Calculated properties

ZrGe3O8 in Pmmm by DFT (PBE) -> volume 11 Å³ per atom
α-quartz silica in P3221, no. 154, uniaxial ε_[0001] = +2.4%, ε⊥ = 0 by DFT (PBEsol) -> calculated band gap 5.6 eV [measured: unstrained SiO2 (quartz, P3121): band gap = 9.0 eV (approximate)]
antiperovskite Fe3ZnC, (001) plane strained biaxially by +0.8% by DFT (PBE) -> net moment 0.8 μB per atom
Sr2HfZrO6 in P4/mmm by DFT (PBE) (remark: doubtful: it includes the strain energy of another functional's geometry) -> energy of formation -3.3 eV per atom
WReTe4 in P-6m2, no. 187 by rSCAN -> calculated band gap 0.0 eV
2H-indium arsenide, (0001) plane strained biaxially by +3% by GFN1-xTB (tight binding) -> lowest optical phonon at the zone centre (negative if imaginary) 22.14 cm⁻¹
HgZn3S4 in P3m1 by DFT (LDA) -> hole mass (harmonic mean over directions) 0.328 m_e
Hg3Bi2 in Pn-3m, no. 224 by HSEsol -> calculated band gap 0.0 eV
K2AgBiI6 in Fm-3m by DFT (PBEsol) -> energy of formation -0.9 eV per atom
Pd3AgCuIn in P3m1, no. 156 by MACE-MPA-0 (machine-learned potential) -> elastic constant C11 192.3 GPa, elastic constant C12 100.1 GPa, elastic constant C13 72.50 GPa, elastic constant C33 219.0 GPa, elastic constant C44 21.62 GPa
La2FeAlO6 in R-3, no. 148 by DFT (PBE) (remark: doubtful: it includes the strain energy of another functional's geometry) -> energy of formation -2.8 eV per atom
RuCoPtSi6 in Cmcm, no. 63 by MACE-MPA-0 (machine-learned potential) -> shear modulus (Hill average) 23.03 GPa, Young's modulus (Hill average) 65.69 GPa, highest zone-centre vibration of the computed cell 360.3 cm⁻¹, energy relative to the I4mm order -4.203 meV/atom
Al2SeS in P-6m2, no. 187, +2.4% equibiaxial strain in (0001), other strain components zero by HSE06@PBE -> calculated band gap 1.9 eV
Ge5Si3C2 in R3m, +1.5% biaxial strain in the (0001) plane by DFT (PBEsol) -> lattice constant a 3.678 Å, lattice constant c 45.25 Å, density 4.431 g/cm³, mean distance to the nearest neighbour 2.167 Å, shortest distance from Si to its first shell of neighbours 2.180 Å, longest distance from Si to its first shell of neighbours 2.398 Å
LiBeBi in P63/mmc, no. 194 by DFT (PBE) -> lowest optical phonon at the zone centre (negative if imaginary) -140.1 cm⁻¹, mean electronic relative permittivity 17.61, long-wavelength refractive index (mean over directions) 4.196
L12 Fe3Ni, -3.6% equibiaxial strain in (111), other strain components zero by DFT (PBEsol) -> density of states within about 0.2 eV of the Fermi level 1.532 states/eV per atom, spin polarisation near the Fermi level 33.89 %, largest spin moment on one atom 1.464 μB, mean in-plane stress, positive in tension -21.14 GPa
CdZn3S3Se in Pm, no. 6 by DFT (PBEsol) (remark: without LO-TO splitting) -> top optical phonon 330 cm⁻¹
Sc6YN7 in R-3m by PET-OMAD-S+D3(BJ) (machine-learned potential) -> shear modulus (Hill average) 167.3 GPa, Young's modulus (Hill average) 391.9 GPa, elastic constant C11 416.8 GPa, elastic constant C12 89.32 GPa, elastic constant C13 88.20 GPa, elastic constant C33 423.6 GPa
Pd3PtGe2Ga2 in Pm, no. 6 by DFT (PBEsol) -> volume 16 Å³ per atom
WN in P63mc, at 8 GPa by CHGNet 0.3.0 (machine-learned potential) -> volume 11 Å³ per atom [measured: WN (P-6m2) at ambient pressure: volume = 10.23 Å³/atom (diffraction)]
zircon-type scandium phosphate in I41/amd, no. 141, (001) plane strained biaxially by +0.5% by hybrid DFT (HSE06) -> calculated smallest direct gap 7.013 eV
Nb2WMo in Pmm2, no. 25, +2% equibiaxial strain in (001), other strain components zero by DFT (PBE) (remark: doubtful) -> energy relative to the unstrained cell 18.83 meV/atom
O3-NaRhO2, (0001) plane strained biaxially by +3% by GW (G0W0 from PBE) -> calculated band gap 2.2 eV [measured: unstrained NaRhO2 (R-3m): band gap = 1.8 eV (298 K, UV-vis diffuse reflectance)]
CdHg3STe3 in Pmm2, no. 25 by LDA (VWN) -> calculated band gap 0.0 eV